TaVO5 (space group Cm, no. 8), using the TaNbO5 cell parameters by DFT (PBEsol) → calculated energy gap 1.61 eV
CuAu-ordered Ga2PAs (space group P-4m2, no. 115) by GW (G0W0 from PBE) → calculated energy gap 1.74 eV [measured: Ga2PAs (alloy, F-43m): band gap = 2.0 eV (300 K)]
Y3In4AlN8 (space group C222, no. 21), under uniaxial strain of +4.5% in the [100] direction by HSE06@PBE → calculated energy gap 1.80 eV
Ca4CSeI2 (space group C2/m, no. 12), using the Ca4CTeI2 cell parameters by DFT (PBE) → calculated energy gap 1.04 eV